Computed values

Formula, Space group, Theory, Result, lab value
PbBiO2I, P4/nmm, HSE06 hybrid DFT, computed minimum direct band gap 0.57 eV; ρ 7.64 g/cm^3, -
baddeleyite-type NbON, -, HSE06 hybrid DFT, computed minimum direct band gap 2.88 eV, NbON (P21/c): band gap = 2.1 eV (film)
high-pressure clinoenstatite (MgSiO3), -, r2SCAN0, computed minimum direct band gap 8.20 eV; ρ 3.36 g/cm^3, "MgSiO3 (enstatite, Pbca): band gap = 8.8 eV (300 K, normal-incidence specular reflectance), density = 3190 kg/m³"
Na2SnO3, C2/m, r2SCAN meta-GGA, computed minimum direct band gap 3.54 eV, "Na2SnO3 (C2/c): band gap = 4.2 eV (powder, diffuse reflectance at room temperature)"
BaCuSF, P4/nmm, r2SCANh, computed minimum direct band gap 2.60 eV; ρ 5.51 g/cm^3, band gap = 3.2 eV (optical measurement)
YRhTe, F-43m, HSE06 hybrid DFT, computed minimum direct band gap 0.88 eV, -
Si, P42/mnm, HSE06 hybrid DFT, computed minimum direct band gap 2.14 eV, Si (Fd-3m): smallest direct gap = 3.4 eV (300 K)
AgInS2, R-3m, r2SCANh, computed minimum direct band gap 1.01 eV; ρ 5.98 g/cm^3; E_hull (compound itself excluded from the hull) 52 meV atom⁻¹, "AgInS2 (chalcopyrite, I-42d): band gap = 1.9 eV (298 K, low-temperature form); AgInS2 (laforetite, I-42d): density = 4.92 g/cm³ (given as specific gravity)"
ThNCl, P4/nmm, HSE06 hybrid DFT, computed minimum direct band gap 3.99 eV, -
RbLuCl4, P2/c, r2SCAN+rVV10, computed minimum direct band gap 5.74 eV, -
ZnCl2, R-3m, HSE06 hybrid DFT, computed minimum direct band gap 5.90 eV, -
Sr2MgF6, P-3m1, HSE06 hybrid DFT, computed minimum direct band gap 9.41 eV; ρ 4.55 g/cm^3; E_hull (compound itself excluded from the hull) 95 meV atom⁻¹, -